Tersoff (force field) predicts that 3C-SiC (F-43m) (+3% biaxial strain in the (001) plane) has a mean atomic volume of 11 Å3/atom. When unstrained SiC (F-43m) is measured, the volume is 10.35 Å³/atom (diffraction).

MACE-MPA-0 (machine-learned potential) predicts that TlGaPAs (Pmm2, #25) has a mean atomic volume of 26 Å3/atom.

PW91 gives HfZrNbN3 (P3m1, #156) (+4.5% uniaxial strain along [0001]) a mean atomic volume of 12 Å3/atom.

DFT (PBEsol) predicts that pentaniobium trisilicide (I4/mcm, #140) (+1% biaxial strain in the (001) plane) has a mean atomic volume of 16 Å3/atom. When unstrained Nb5Si3 (I4/mcm) is measured, the volume is 16.03 Å³/atom (diffraction).

DFT (LDA) gives lead zirconate (Pm-3m, #221) (at 20 GPa) a mean atomic volume of 13 Å3/atom. In the lab, PbZrO3 (Pbam) at ambient pressure shows a volume of 14.27 Å³/atom (100 K, diffraction).

PET-MAD-S 1.6 (machine-learned potential) gives o-hafnium oxide (Pca21, #29) a mean atomic volume of 11 Å3/atom. As measured, HfO2 (P21/c) has a volume of 11.53 Å³/atom (diffraction).

DFT (PBEsol) predicts that Cu2NBr (C2) has a mean atomic volume of 17 Å3/atom.

PET-MAD-S 1.6 (machine-learned potential) predicts that In3Ga3N4As2 (P3m1) (+1.5% uniaxial strain along [0001]) has a mean atomic volume of 17 Å3/atom.

PBE+U gives chromium metaphosphate (Cc, #9) a mean atomic volume of 14 Å3/atom. Experiment gives CrP3O9 (Cc) a volume of 11.93 Å³/atom (diffraction).

PET-MAD-S 1.6 (machine-learned potential) predicts that thortveitite (scandium disilicate) (+2% biaxial strain in the (001) plane) has a mean atomic volume of 12 Å3/atom. As measured, unstrained Sc2Si2O7 (C2/m) has a volume of 11.47 Å³/atom (diffraction).

DFT (PBEsol) gives SnSi3C4 (Amm2, #38) (+1.6% uniaxial strain along [100]) a mean atomic volume of 12 Å3/atom.

DFT (PBE) predicts that SnBi (I-4m2) (+2.4% biaxial strain in the (100) plane) has a mean atomic volume of 32 Å3/atom.

PET-OMat-S (machine-learned potential) predicts that filled skutterudite SrFe4Sb12 has a mean atomic volume of 23 Å3/atom.

LAK gives lead chloride (P42/mnm, #136) a mean atomic volume of 35 Å3/atom. In experiments on PbCl2 (Pnma), the volume is 25.91 Å³/atom (diffraction).

DFT (PBE) gives Ga4Al2N5P (P3m1, #156) a mean atomic volume of 13 Å3/atom.

PBE+D3(BJ) predicts that ScB5N6 (P-62m) has a mean atomic volume of 9 Å3/atom.

rev-vdW-DF2 predicts that TiMoSTe3 (P3m1, #156) (-0.75% uniaxial strain along [0001]) has a mean atomic volume of 24 Å3/atom.

DFT (PBEsol) predicts that La2ScGaO6 (P21/c) has a mean atomic volume of 12 Å3/atom.

GFN1-xTB (tight binding) gives MoCo2NiSi8 (R3m, #160) (remark: doubtful: it relaxed to a cell whose proportions differ from the given one's by over 8%) a mean atomic volume of 16 Å3/atom.

Stillinger-Weber (force field) predicts that Cd5SSe2Te2 (R3m) (-4.5% biaxial strain in the (0001) plane) has a mean atomic volume of 28 Å3/atom.

PET-OMAD-S (machine-learned potential) gives MgAu6Zn (P4/mmm, #123) a mean atomic volume of 16 Å3/atom.

MACE-MPA-0 (machine-learned potential) gives Sn4Ge3C3 (Imm2, #44) (remark: doubtful: it relaxed to a cell whose proportions differ from the given one's by over 8%) a mean atomic volume of 20 Å3/atom.

DFT (PBEsol) gives SrZn2 (P6/mmm, #191) (at 3 GPa) a mean atomic volume of 22 Å3/atom. Experimentally, SrZn2 (Imma) at ambient pressure has a volume of 24.28 Å³/atom (diffraction).

DFT (PBEsol) predicts that Rb2ClI (R-3m) has a mean atomic volume of 42 Å3/atom.

PET-OMat-S+D3(BJ) (machine-learned potential) predicts that In2GaP3 (I-4m2, #119) has a mean atomic volume of 24 Å3/atom.

rSCAN predicts that w-boron nitride (P63mc, #186) has a mean atomic volume of 6 Å3/atom. As measured, BN (F-43m) has a volume of 5.91 Å³/atom (diffraction).

SevenNet-0 (machine-learned potential) gives In6P5As (C222, #21) (-2.4% biaxial strain in the (001) plane) a mean atomic volume of 26 Å3/atom.

MACE-MPA-0 (machine-learned potential) predicts that MoTiCN (Pm, #6) has a mean atomic volume of 10 Å3/atom.

DFT (LDA) predicts that CaHf2O5 (Cmcm, #63) (+1.5% biaxial strain in the (001) plane) has a mean atomic volume of 14 Å3/atom.

DFT (PBE) predicts that Ta2O5 (Cmmm) (-2% biaxial strain in the (100) plane) has a mean atomic volume of 14 Å3/atom. When unstrained Ta2O5 (Pmmm) is measured, the volume is 12.73 Å³/atom (diffraction).

PET-OMat-S (machine-learned potential) predicts that Nb2CN (Imma, #74) (-1% uniaxial strain along [100]) has a mean atomic volume of 11 Å3/atom.

EAM (force field) predicts that B2 WMo (-1.5% uniaxial strain along [111]) has a mean atomic volume of 16 Å3/atom.